At the PET-OMat-S (machine-learned potential) level, Pd$_8$Si$_3$Ge (I4mm, no. 107) shows a formation energy per atom of -0.6 eV/atom.
At the DFT (LDA) level, cubic Laves phase Co$_2$Zr shows a volume per atom of 13 Å³/atom. Experimentally, it has a volume of 13.89 Å³/atom (diffraction).
According to DFT-HSE06, IrLaGe (I4$_1$md, no. 109) (remark: doubtful: it includes the strain energy of another functional's geometry) has a formation energy per atom of -0.9 eV/atom.
At the Stillinger-Weber (force field) level, Zn$_2$HgCdTe$_4$ (Amm2, no. 38) shows a wavenumber of the lowest-lying optical phonon at the Brillouin zone centre (negative if imaginary) of 44.49 1/cm.
According to DFT-PBEsol, YLaSeP (R3m, no. 160) has a bulk modulus B of 82 GPa.
According to PBEsol+D3(BJ), KRbCs$_2$Cl$_3$F (Pm, no. 6) has a formation energy per atom of -2.4 eV/atom.
At the DFT-r2SCAN level, AlCo$_2$Si$_2$ (P-3m1, no. 164) shows a D(E) averaged from about 0.2 eV below to about 0.2 eV above E$_F$ of 0.286 states/eV per atom.
According to DFT-PBEsol, Ba2Ag6SnPb (Amm2) (remark: doubtful: the cell and its end members may not have kept one structure) has an energy of mixing ΔE$_{mix}$ (reference states: BaAg$_3$Sn and BaAg$_3$Pb, both in space group I4mm) of -4.127 meV/atom.
According to DFT-PBEsol, Ti3TaIn2 (P-3m1) (remark: without LO-TO splitting) has a maximum zone-center phonon frequency (no LO-TO splitting) of 267 1/cm.
At the DFT-PBEsol level, orthorhombic ZnSiN$_2$ (Pna2$_1$, no. 33) (shear strain of +5.4% between the [001] and [100] directions) shows a static k value of 10.
At the PBEsol+D3(BJ) level, Cd2HgSeS2 (Imm2) shows a volume per atom of 26 Å³/atom.
At the DFT-r2SCAN level, Zn$_5$CuIr$_2$ (I4/mmm, no. 139) (in the unit cell of Ni$_2$CuZn$_5$) shows an average nearest-neighbour interatomic distance of 2.568 angstrom and an avg. NN distance at the Ir site (12 neighbors) of 2.591 angstrom.
At the HISS level, Zn2GaAl (C2/m) (at 8 GPa) shows a volume per atom of 15 Å³/atom.
According to PBE0, TiSiO4 (Cmmm) (at 10 GPa) has a theoretical band gap of 3.5 eV.
According to DFT (LDA), Mg$_5$STe$_4$ (Imm2, no. 44) has a hole effective mass m$_h$* harmonically averaged over directions of 0.575 m_0.
At the DFT-PBEsol level, CuRu$_2$NbHf$_2$ (P4mm, no. 99) shows a wavenumber of the lowest-lying optical phonon at the Brillouin zone centre (negative if imaginary) of 72.77 1/cm, an ab-plane electron-phonon resistivity at 300 K of 33.14 μΩ·cm, an e-ph resistivity at 300 K (I ∥ c) of 63.85 μΩ·cm, an electron-phonon interaction constant lambda of 0.324 and an average distance an electron travels between collisions at 300 K of 10.75 nm.
At the MACE-MPA-0 (machine-learned potential) level, BeCaAsH (P3m1, no. 156) shows an elastic stiffness constant C$_{44}$ of 46.09 GPa, a Voigt-Reuss-Hill Poisson ratio ν$_{VRH}$ of 0.207, a longitudinal sound velocity v$_l$ (polycrystalline) of 6.155 km/s, a transverse sound velocity v$_t$ of the polycrystalline aggregate of 3.740 km/s and a Debye temperature from elastic wave velocities of 501.2 K.
According to PET-OMat-S (machine-learned potential), NiAg3 (C2/m) has a max. Γ phonon freq. (computed cell) of 216.4 1/cm.
At the MS2 level, MoIn (P21/m) shows a D(E) averaged from about 0.2 eV below to about 0.2 eV above E$_F$ of 0.626 states/eV per atom and an average Fermi velocity of 4.597 10⁵ m/s.
At the PET-OMat-S+D3(BJ) (machine-learned potential) level, InAl3TeSe3 (Cm) shows a volume per atom of 27 Å³/atom.
According to SevenNet-0 (machine-learned potential), HfGe$_5$N$_8$ (F-43m, no. 216) has a transverse sound velocity v$_t$ of the polycrystalline aggregate of 3.350 km/s and a Debye temperature from elastic wave velocities of 505.5 K.
At the HISS level, Al$_2$In$_3$P$_5$ (I-4m2, no. 119) (-1% (001) biaxial strain) shows a theoretical smallest valence-to-conduction band gap at the same k-point of 2.395 eV. Measurements on Al2In3P5 (alloy, P63mc) find a band gap of 2.23 eV (nanostructure, 300 K, photoluminescence).
According to DFT-r2SCAN, Ag3Al (P63/mmc) has a volume per atom of 17 Å³/atom.
At the rev-vdW-DF2 level, ZnNaSeH (R-3m, no. 166) shows a formation energy per atom of -0.6 eV/atom.
At the HISS level, InAgAuCu (I-4m2, no. 119) (in the unit cell of PdAuAgIn) shows a D(E) averaged from about 0.2 eV below to about 0.2 eV above E$_F$ of 0.223 states/eV per atom and an average Fermi velocity of 16.06 10⁵ m/s.
At the r²SCAN+D3(BJ) level, MoW$_2$TiS$_2$Se$_6$ (Pmm2, no. 25) shows a density ρ of 7.231 g/cc, an average nearest-neighbour interatomic distance of 2.486 angstrom, an a of 3.299 angstrom, a unit-cell parameter b of 12.69 angstrom, a c-axis lattice parameter of 5.756 angstrom and a W–neighbour distance averaged over the 6 closest atoms of 2.530 angstrom.
According to PBEsol+U, scheelite-type VScO$_4$ (I4$_1$/a, no. 88) (-1.5% (001) biaxial strain) has a strain energy E$_s$ of 5.567 meV/atom and an average in-plane stress (tensile positive) of -5.548 GPa.
At the DFT-r2SCAN level, hafnon (HfSiO$_4$) shows a bulk modulus B of 244 GPa.
According to DFT-r2SCAN, AlAgSiSe$_4$ (I-4, no. 82) has a static k value of 9.
According to BLYP, Sc2HfIr2 (P-3m1) (+0.75% uniaxial strain along [11-20]) has a D(E) averaged from about 0.2 eV below to about 0.2 eV above E$_F$ of 0.617 states/eV per atom, a strain energy E$_s$ of 0.404 meV/atom and a σ (uniaxial, tension positive) of 0.834 GPa.
According to rVV10, PbSb$_2$Te$_4$ (R-3m, no. 166) has a volume per atom of 35 Å³/atom.
At the DFT-HSE06 level, A15 RhNb$_3$ shows a wavenumber of the lowest-lying optical phonon at the Brillouin zone centre (negative if imaginary) of 112.4 1/cm.